First-principles data

| formula | space group | case | functional | calculated band gap [eV] | expt. |
|---|---|---|---|---|---|
| YPd2Al | #194 | under 9 GPa pressure | MN12-SX | 0.0 | - |
| B7N5P2 | #119 | - | HSE06 | 1.6 | - |
| AuCu2AsTe4 | #121 | - | HSE03 | 0.0 | - |
| KRhSe2 | #166 | - | MN15 | 3.1 | - |
| Hf2VCN2 | #44 | at the lattice parameters of Hf2TiCN2 | PBEsol | 0.0 | - |
| Tl2Ga2Se3Te | R3m | - | HISS | 0.7 | - |
| Ta2O5 | Pmmn | +2% uniaxial strain along [001], other dimensions held | r²SCAN | 3.1 | unstrained Ta2O5 (phase not stated): band gap = 3.9 eV |
| ZrTi4NbN6 | P3m1 | - | HSE12 | 0.0 | - |
| zinc nitride fluoride | #141 | - | HSE06 | 1.7 | Zn2NF (phase not stated): band gap = 2.8 eV |
| CuAgS | C2/m | - | SCAN+rVV10 | 0.0 | CuAgS (room-temperature orthorhombic (beta), Cmc21): band gap = 0.9 eV (optical diffuse reflectance) |
| CS2 | C2/c | - | HSE06+D3(BJ) | 3.7 | - |
| Be3MgS3Se | #156 | - | BLYP+U | 3.4 | - |